Task: estimate the AM05 result for Lu2Se3 (#167).
Answer: enthalpy of formation -1.74 eV/atom

Task: estimate the DD-r2SCANH result for Bi4O7 (#2).
Answer: computed minimum vertical band gap 2.731 eV
Experimentally, it has a band gap of 1.89 eV (optical gap quoted from earlier work).

Task: estimate the HSE06 result for O6PbRuTe (#149) (+2% (0001) biaxial strain, out-of-plane dimension fixed).
Answer: magnetization M 0.22 μB/atom

Q: What does PBEsol give for C4La4O3S (#8)?
A: The bulk modulus is 59 GPa.

Q: What does rVV10 give for Hf2Se6Ti (#148) (+1.5% (0001) biaxial strain) (remark: without LO-TO splitting)?
A: The highest optical phonon frequency at Γ is 219 cm^-1.

Q: What does PBEsol give for CoTe2 (#58)?
A: The D(E) averaged from about 0.2 eV below to about 0.2 eV above EF is 0.852 states/eV per atom, the G_Hill is 49.92 GPa, the isotropic Young's modulus in the Voigt–Reuss–Hill (VRH) scheme is 128.7 GPa, the ν (Hill average) is 0.289, the longitudinal wave speed cL in a polycrystal is 4.503 km s⁻¹ and the transverse acoustic velocity vT in polycrystalline form is 2.453 km s⁻¹.

Q: What does PBEsol give for CdGa4P4Se (R3m)?
A: The computed minimum vertical band gap is 1.194 eV.

Task: estimate the MACE-MPA-0 (machine-learned potential) result for GeIn2Te (#122).
Answer: enthalpy of formation -0.14 eV/atom

Q: What does PBEsol give for AlMgSr2 (#99)?
A: The computed band gap is 0.00 eV.

Q: What does HSE06 give for BiIO2Pb (#107)?
A: The strong-absorption edge at α = 10 × 10⁴ cm⁻¹ is 3.348 eV, the R(589 nm) is 19.18 %, the real part of the complex refractive index at 589 nm is 2.558, the k (589 nm) is 0.000, the real part of the complex refractive index at 193 nm is 2.179 and the k (193 nm) is 1.882.

Q: What does SevenNet-0 (machine-learned potential) give for C2V2W (#166)?
A: The enthalpy of formation is -0.34 eV/atom.

Task: estimate the HSE06 result for HfHgInZr (#139) (at p = 15 GPa).
Answer: minimum optical phonon frequency ω_min at the Γ point (imaginary modes negative) 93.96 cm^-1

Task: estimate the PET-MAD-S 1.6 (machine-learned potential) result for Au2CsK2P2Rb (#6) (+1% (001) biaxial strain).
Answer: volume 31.0 Å3/atom

Q: What does HSE03 give for Al6PAs5 (P3m1) (on the lattice of Ga6PAs5)?
A: The computed minimum vertical band gap is 2.405 eV.

Task: estimate the PBEsol result for B2Rh2Zn (#139).
Answer: minimum optical phonon frequency ω_min at the Γ point (imaginary modes negative) 167.2 cm^-1, ρph(300 K) in the ab plane 8.649 μΩ-cm, phonon-limited resistivity along the c axis at room temperature 47.61 μΩ-cm, total EPC strength λ 0.164 and electronic MFP λe (T = 300 K) 20.23 nm

Task: estimate the TPSS result for CdNaRbS2 (#119).
Answer: enthalpy of formation -0.95 eV/atom